Computed values

| formula | symmetry | case | lab value | functional | remark | volume [Å³/atom] |
|---|---|---|---|---|---|---|
| Cu | No. 225 | - | volume = 11.81 Å³/atom (diffraction) | PBE | - | 12.1 |
| KLaTi2O6 | No. 25 | - | - | PBEsol | - | 11.8 |
| WMoS4 | P-3m1 | -0.5% biaxial strain in the (0001) plane | - | PBE+D3(BJ) | - | 17.2 |
| AlBN2 | P-4m2 | +2% biaxial strain in the (100) plane | - | r2SCAN | - | 8.4 |
| LuGaO3 | P3m1 | -3.6% biaxial strain in the (0001) plane | - | PBEsol | doubtful | 11.9 |
| FeCo2Ga2 | No. 51 | - | - | PBE | - | 13.2 |
| ordered Hf0.5Ti0.5N | No. 123 | - | - | PBEsol | - | 10.4 |
| CaMnF4 | I4/mcm | +1.2% biaxial strain in the (001) plane | - | SevenNet-l3i5 (machine-learned potential) | - | 13.6 |
| In2GaAl3N6 | Cm | +0.75% biaxial strain in the (001) plane | - | PET-MAD-S 1.6 (machine-learned potential) | - | 12.2 |
| HfZrGeSiO8 | I-4 | +0.8% biaxial strain in the (001) plane | - | PBE | - | 10.5 |
| Cd5MgSe6 | No. 164 | - | - | PBEsol | - | 21.9 |
| Cs2SnI6 double perovskite | - | - | volume = 43.67 Å³/atom (293 K, diffraction) | PBE+D3 | - | 47.4 |
| Ga-I | - | under 8 GPa | Ga (Cmce) at ambient pressure: volume = 19.59 Å³/atom (diffraction) | LDA | - | 17.0 |
| InGaSSe | No. 156 | - | - | PBE+D3(BJ) | - | 25.2 |
| RuNiCo2 | No. 123 | under 6 GPa | - | PBE | - | 11.5 |
| TiCoAgAl | P4mm | -1.2% biaxial strain in the (001) plane | - | PBE | - | 14.5 |
| NaLaHf2S6 | No. 38 | - | - | PBE | - | 24.7 |
| InGa5P3As3 | No. 156 | under 4.5 GPa | - | GFN1-xTB (tight binding) | - | 22.1 |
| CoNiGeSi | Pmc21 | -3% uniaxial strain along [100] | - | PBEsol | - | 12.2 |
| NaNbO3 | R3c | - | volume = 11.93 Å³/atom (84 K, diffraction) | PBE | - | 12.3 |
| TiV2RuO6 | R3 | -0.5% biaxial strain in the (0001) plane | - | MACE-MPA-0 (machine-learned potential) | - | 10.6 |
| Si5C3 | No. 215 | (001) plane strained biaxially by +1.5% | - | non-SCC DFTB (tight binding) | - | 15.4 |
| Hf2Ta5N7 | No. 12 | - | - | PBE | - | 11.0 |
| ZrRuC | No. 189 | (11-20) plane strained biaxially by +2.4% | - | PET-OMat-S (machine-learned potential) | - | 13.2 |